HSE06, of the electrons alone, at long wavelengths gives Sn3TiO8 [Immm] a birefringence of 0.153 and a refractive index of 2.079.

rev-vdW-DF2 gives MgSbAsF14B2 [R3] a net magnetic moment of 0.00 μB/atom.

PBEsol gives TiNbAl2 [P4/mmm] a formation energy of -0.37 eV/atom.

r²SCAN+rVV10 gives Pb3Sb8S15 [C2/c] a net magnetic moment of 0.00 μB/atom.

r²SCAN, from the optical spectrum gives BaSrF [P4/nmm] a plasma energy of the free electrons of 2.15 eV.

HSE06 predicts that SnInRu4NbZr [P4/mmm] has a computed band gap of 0.20 eV.

phonons at Γ and the response to a field (r²SCAN) gives IrRhTiHfLi2GeSi [R3m] (temperature: 900, bands: hse06, carriers: holes, doping: 19) a static permittivity, as AMSET was given it of 28.3 and a polar phonon's effective energy of 31 meV.

r2SCAN gives wolframite TaInO4 [P2/c] a lattice thermal conductivity along a at 300 K by the Boltzmann equation in r2SCAN of 12.72 W/(m K), a lattice thermal conductivity along b at 300 K by the Boltzmann equation in r2SCAN of 9.54 W/(m K), a lattice thermal conductivity along c at 300 K by the Boltzmann equation in r2SCAN of 16.02 W/(m K), a free path beyond which half of the heat is carried at 300 K by the Boltzmann equation in r2SCAN of 48.8 nm, a mean lattice thermal conductivity with one isotope of each element at 300 K by the Boltzmann equation in r2SCAN of 12.77 W/(m K) and a share of the heat-carrying phonons' scattering that is by four-phonon collisions at 300 K by the Boltzmann equation in r2SCAN of 3.6 %.

Boltzmann equation in the hybrid HSE06 predicts that AgNi2TeO6 [P1] (remark: without scattering by spins, k-mesh untested) has a ratio of the best direction's lattice thermal conductivity to the worst's at 300 K by the Boltzmann equation in HSE06 of 1.70, a lattice thermal conductivity in its worst direction at 300 K by the Boltzmann equation in HSE06 of 4.10 W/(m K) and a mean lattice thermal conductivity at 300 K by the Boltzmann equation in HSE06 of 5.68 W/(m K).

r2SCAN gives the (1 1 1) surface plane of Lu2O3 [Pbcn] a surface energy of 1.58 J/m2.

r2SCAN gives SiOSe [P21/c] a net magnetic moment of 0.00 μB/atom.

HSE06 predicts that InLi3P2 [P42/nmc] has a volume of 17.9 Å³/atom.

Boltzmann equation in r²SCAN+rVV10 gives BiAl2P [I-42d] a share of the lattice thermal conductivity that is tunnelling between modes at 300 K by the Boltzmann equation in r2SCAN of 0.43 %, a ratio of the best direction's lattice thermal conductivity to the worst's at 300 K by the Boltzmann equation in r2SCAN of 1.19, a lattice thermal conductivity in its worst direction at 300 K by the Boltzmann equation in r2SCAN of 20.27 W/(m K), a mean width of the phonons, as a share of their frequency, at 300 K by the Boltzmann equation in r2SCAN of 0.55 %, a mean lattice thermal conductivity at 300 K by the Boltzmann equation in r2SCAN of 22.84 W/(m K) and a mean lattice thermal conductivity in r2SCAN with dispersion forces at 300 K in grains of 20 nm of 2.39 W/(m K).

r2SCAN gives LuSc3Ir4 [Im-3m] a density of 13.11 g/cm³, an energy above competing phases of 20 meV/atom, a cohesive energy of 6.69 eV/atom and a states at Fermi level of 0.23 per eV per atom.

r2SCAN gives Ca2TaNbO4F2 [Pbcm] a lattice thermal conductivity in its best direction at 300 K by the Boltzmann equation in r2SCAN of 18.86 W/(m K).

r2SCAN gives BeScSi [P4/nmm] a formation energy of -0.52 eV/atom.

r2SCAN predicts that TiMgDy2O6 [Pm] (remark: 4f moments left out) has a net magnetic moment of 0.00 μB/atom.

r2SCAN predicts that ordered Ga0.2Al0.8 [P-3m1] has a formation energy of 0.02 eV/atom.

r²SCAN+rVV10 gives InS [Pbca] a volume of 24.2 Å³/atom. When InS (Pnnm) is measured, the volume is 23.29 Å³/atom (diffraction).

Ziman's formula (on r²SCAN's electron-phonon coupling, with PBEsol's spin-orbit correction) predicts that MgHg [Pm-3m] (spin-orbit: if heavy) has a rise of the phonon-limited resistivity with temperature at 300 K in r2SCAN, with any correction for spin-orbit coupling of 0.341 % per K.

r2SCAN predicts that Zn2CaAs2 [P-3m1] has a density of 5.12 g/cm³, an energy above competing phases of -95 meV/atom and a cohesive energy of 2.96 eV/atom. In experiments on it, the density is 5.06 g/cm³ (CaAl2Si2 type, X-ray density, X-ray diffraction).

r²SCAN+rVV10 predicts that SnIn7AuPt3 [R3m] has a volume of 22.0 Å³/atom.

r²SCAN, of the electrons alone, at long wavelengths gives TiAlScO5 [Amm2] a birefringence of 0.010 and a refractive index of 2.042.

r²SCAN+rVV10 predicts that VS [P63/mmc] (temperature: 300) has a share of the heat-carrying phonons' scattering that is by four-phonon collisions at 300 K by the Boltzmann equation in r2SCAN of 5.0 % and a free path beyond which half of the heat is carried at 300 K by the Boltzmann equation in r2SCAN of 67.8 nm.

HSE06 predicts that LiMgScTeSe2 [R3m] has a computed band gap of 1.64 eV.

r2SCAN gives the (1 1 1) surface plane of Ni2Gd2O7 [Fd-3m] (remark: may be polar) a surface energy of 1.16 J/m2.

PBEsol predicts that the (1 1 1) surface plane of Al2PtLi [Fm-3m] (another termination) has a surface energy of 1.34 J/m2.

rev-vdW-DF2 gives NaSbN2 [R3m] a net magnetic moment of 0.00 μB/atom.

r²SCAN+rVV10 predicts that the (0001) surface plane of beta-InSe has a surface energy of 0.13 J/m2.

r2SCAN predicts that MgZn4O5 [P3m1] has a net magnetic moment of 0.00 μB/atom.

r2SCAN predicts that Ti13ScN16 [P4/mmm] has a contrast of the reflectance between polarisations at 633 nm of 1 points, a mean ε2 of the transitions between bands from 800 to 2500 nm of 4.3, a mean absorption of a small sphere in water from 700 to 1350 nm of 16.5 μm² per μm³ and a mean absorption of a small sphere in water from 400 to 700 nm of 16.1 μm² per μm³.

r2SCAN predicts that the (1 0 0) surface plane of VDy2LiO6 [Pm] (remark: may be polar) has a surface energy of 0.91 J/m2.